| Compound | Symmetry | System | Functional | Result | measured |
|---|---|---|---|---|---|
| hexagonal lanthanum chloride | - | (0001) in-plane biaxial strain of -2.4%, no out-of-plane cell relaxation | HSE06 | theoretical band gap 5.72 eV | unstrained LaCl3 (P63/m): band gap = 7.0 eV |
| Au3Ag3Ga2 | P-6m2 | - | PBEsol | density of states within about 0.2 eV of the Fermi level 0.352 states/eV per atom | - |
| stannite Cu2ZnGeSe4 | I-42m | +2% biaxial strain in the (001) plane | MACE-MPA-0 (machine-learned potential) | energy relative to the unstrained cell 3.562 meV/atom; mean in-plane stress, positive in tension 1.241 GPa | - |
| orthorhombic Fe2PtNi | Pmm2, No. 25 | - | PBEsol | net moment 1.58 μB per atom | - |
| orthorhombic TaVO5 | Pnma, No. 62 | -2.4% (001) biaxial strain | r2SCAN | energy relative to the unstrained cell 10.63 meV/atom; mean in-plane stress, positive in tension -4.183 GPa | - |
| theta-TaN | P-6m2 | +2.4% uniaxial strain along [1-100] | PBEsol | lowest optical phonon at the zone centre (negative if imaginary) 507.0 cm⁻¹ | - |
| CaHgSn2 | P4/mmm | - | PET-OMat-S (machine-learned potential) | shear modulus (Hill average) 14.94 GPa; Young's modulus (Hill average) 39.93 GPa; elastic constant C11 60.54 GPa; elastic constant C12 40.29 GPa; elastic constant C13 25.02 GPa; elastic constant C33 65.19 GPa | - |
| RuIrSi4 | P4/mmm | - | PBE | density of states within about 0.2 eV of the Fermi level 0.549 states/eV per atom | - |
| tetragonal Sr2TiRuO6 | P4/mbm, No. 127 | - | WC | density of states within about 0.4 eV of the Fermi level 0.304 states/eV per atom; spin polarisation near the Fermi level -13.91 %; largest spin moment on one atom 0.958 μB | - |
| tetragonal MnCoAl2 | P4/mmm, No. 123 | - | LDA | net moment 0.53 μB per atom | - |
| ScInSb2Te6 | - | sheet | MS2 | theoretical smallest direct gap 0.934 eV | - |
| rhombohedral KNbO3 | R3m | - | PBEsol | energy relative to the P4mm structure -2.36 meV/atom | - |
| tetragonal ZnSn3O4 | I4mm, No. 107 | ε = +2% along [001], all other strain components zero | r²SCAN+D3(BJ) | mean electron mass 0.36 electron masses | - |
| orthorhombic TiCoNi2Al2 | Amm2, No. 38 | +1.6% uniaxial deformation along [010] | MACE-MPA-0 (machine-learned potential) | energy relative to the unstrained cell 1.714 meV/atom; uniaxial stress, positive in tension 2.805 GPa | - |
| ZrGeO4 | I-4m2 | - | PBE | mean electron mass 0.62 electron masses | - |
| NiSi2 | Fm-3m | +1.5% biaxial strain in the (001) plane | LDA | lowest optical phonon at the zone centre (negative if imaginary) 305.3 cm⁻¹ | - |